Calculated properties

Calculations on ordered Mg0.5Zn0.5O in R3m with DFT-PBE yield a cell parameter a of 3.268 angstrom, a lattice parameter c of 31.91 angstrom, a mass density of 4.108 g cm⁻³ and a mean nearest-neighbour (NN) spacing of 1.995 angstrom.

Measurements on GaAsO4 (P3121) find a = 4.997, c = 11.386 Å (experimental value quoted from Cambon et al.) and a density of 4.2 g/cm³ (hexagonal). With DFT-PBEsol, we obtain for quartz-type GaAsO4 a cell parameter a of 4.988 angstrom, a lattice parameter c of 11.50 angstrom, a mass density of 4.194 g cm⁻³ and a mean nearest-neighbour (NN) spacing of 1.736 angstrom.

In the lab, Co3O4 (Fd-3m) shows a = 8.126 Å (spinel) and a density of 6.11 g/cm³ (spinel, X-ray density). With DFT-PBE, we obtain for Co3O4 in Fd-3m a cell parameter a of 8.094 angstrom, a mass density of 6.032 g cm⁻³, a mean nearest-neighbour (NN) spacing of 1.927 angstrom, a shortest center-to-vertex distance in the Co coordination polyhedron of 1.926 angstrom and a distance from cobalt to the furthest atom in its first coordination sphere of 1.930 angstrom.

With PBE+U, we obtain for RbCrAsO4 in P-1 a cell parameter a of 5.175 angstrom, a b-axis length of 5.249 angstrom and a lattice parameter c of 10.37 angstrom.

When Mg2SnO4 (Fd-3m) is measured, the density is 4.74 g/cm³. Calculations on inverse spinel Mg2SnO4 in Imma with DFT-PBE yield a cell parameter a of 6.115 angstrom, a b-axis length of 6.290 angstrom, a lattice parameter c of 8.689 angstrom, a mass density of 4.598 g cm⁻³, a mean nearest-neighbour (NN) spacing of 2.039 angstrom and a shortest center-to-vertex distance in the O coordination polyhedron of 2.012 angstrom.

As measured, Rb0.5Li0.5F (C2/c) has a = 5.83, b = 11.16, c = 7.86 Å (diffraction, on the paper's own axes). With DFT-PBEsol, we obtain for ordered Rb0.5Li0.5F in C2/c (+2.4% uniaxial strain along [100]) a cell parameter a of 5.926 angstrom, a b-axis length of 11.06 angstrom, a lattice parameter c of 7.723 angstrom, a mass density of 3.444 g cm⁻³, a mean nearest-neighbour (NN) spacing of 2.075 angstrom and a shortest center-to-vertex distance in the Li coordination polyhedron of 1.822 angstrom.

Experiment gives IrAl (B2, Pm-3m) at ambient pressure a = 2.987 Å (Ir-rich, nominal 49 at.% Al, powder metallurgy alloy, XRD). Experiment gives IrAl (Pm-3m) at ambient pressure a density of 13.709 g/cm³ (X-ray). With DFT-r2SCAN, we obtain for CsCl-type IrAl (at 7.5 GPa) a cell parameter a of 2.966 angstrom, a mass density of 13.95 g cm⁻³, a mean nearest-neighbour (NN) spacing of 2.569 angstrom, a shortest center-to-vertex distance in the Al coordination polyhedron of 2.569 angstrom, a distance from aluminum to the furthest atom in its first coordination sphere of 2.569 angstrom and a relative volume variation of -2.740 %.

Calculations on Y3Fe2Si3 in Cmcm with DFT-PBE yield a cell parameter a of 4.079 angstrom, a b-axis length of 10.55 angstrom and a lattice parameter c of 13.61 angstrom.